Calculated properties

We ran PET-MAD-S 1.6 (machine-learned potential) on Ta6MoRh in Cmmm, no. 65 and found that its cell volume per atom is 17.0 Å3/atom.
We ran BEEF-vdW on AuF2 in Cmce (+2% uniaxial strain along [001]) (remark: doubtful: it relaxed to a cell whose proportions differ from the given one's by over 8%) and found that its cell volume per atom is 18.2 Å3/atom.
When Hf3ZrSn2 in P-4m2, no. 115 is calculated with PBEsol, the cell volume per atom is 21.8 Å3/atom.
When KNaCd2BiAs in Imm2, no. 44 is calculated with HISS+SOC, the cell volume per atom is 29.3 Å3/atom.
When GaSi5 in P-3m1, no. 164 is calculated with PBEsol, the cell volume per atom is 14.7 Å3/atom.
We ran HSE12 on CdMg3S4 in Pmm2, no. 25 and found that its cell volume per atom is 23.2 Å3/atom.
We ran PBEsol on Cs2AuCl in P4/mmm, no. 123 and found that its cell volume per atom is 35.1 Å3/atom.
We ran r2SCAN on Au3SbSe4 in P-43m and found that its cell volume per atom is 23.5 Å3/atom.
We ran r2SCAN on Ru2Si in Fm-3m, no. 225 (pressure: 12 GPa) and found that its cell volume per atom is 13.9 Å3/atom.
We ran AM05 on KO8 in I4mm, no. 107 and found that its cell volume per atom is 16.4 Å3/atom.
We ran r2SCAN on Mo2Co3Cu in R-3m, no. 166 (remark: doubtful: the cells may be in different spin or electronic states, so their differences needn't come from the stated change) and found that its cell volume per atom is 12.5 Å3/atom.
When Sc2TeSe3 in P-4m2, no. 115 is calculated with LDA, the cell volume per atom is 21.0 Å3/atom.
When γ-P3N5 is calculated with PBEsol, the cell volume per atom is 9.4 Å3/atom. Measurements on it find a volume of 9.25 Å³/atom (diffraction).
We ran r2SCAN on Ag2In in Fd-3m and found that its cell volume per atom is 20.1 Å3/atom.
We ran r2SCAN on Ag2MnSbS4 in I-42m, no. 121 and found that its cell volume per atom is 24.0 Å3/atom.
When NaSr4B3N6 in Im-3m, no. 229 is calculated with LDA, the cell volume per atom is 14.6 Å3/atom. When NaSr4B3N6 (Im-3m) is measured, the volume is 15.48 Å³/atom (diffraction).
When AlGa3TiO8 in Cm is calculated with SevenNet-0 (machine-learned potential), the cell volume per atom is 11.3 Å3/atom.
When Li2Zn3Al in R-3m, no. 166 is calculated with MACE-MPA-0 (machine-learned potential), the cell volume per atom is 16.3 Å3/atom.
When NaLiBaSnO4 in I-4, no. 82 is calculated with SCAN+rVV10, the cell volume per atom is 14.7 Å3/atom.
When anatase HfO2 in I41/amd (at 12 GPa) is calculated with PET-OMAD-S (machine-learned potential), the cell volume per atom is 13.0 Å3/atom. As measured, HfO2 (P21/c) at ambient pressure has a volume of 11.53 Å³/atom (diffraction).
We ran HSE06 on RuB2-type OsB2 (-1% (001) biaxial strain) and found that its cell volume per atom is 8.9 Å3/atom. In experiments on unstrained OsB2 (Pmmn), the volume is 9.18 Å³/atom (diffraction).
We ran PET-OMat-S (machine-learned potential) on FeCo2PtB2 in Fmm2 and found that its cell volume per atom is 9.8 Å3/atom.
When Hf2Te in I4/mmm, no. 139 is calculated with AM05, the cell volume per atom is 21.2 Å3/atom.
When SrBa3S4 in Cmmm is calculated with MACE-MPA-0 (machine-learned potential), the cell volume per atom is 32.4 Å3/atom.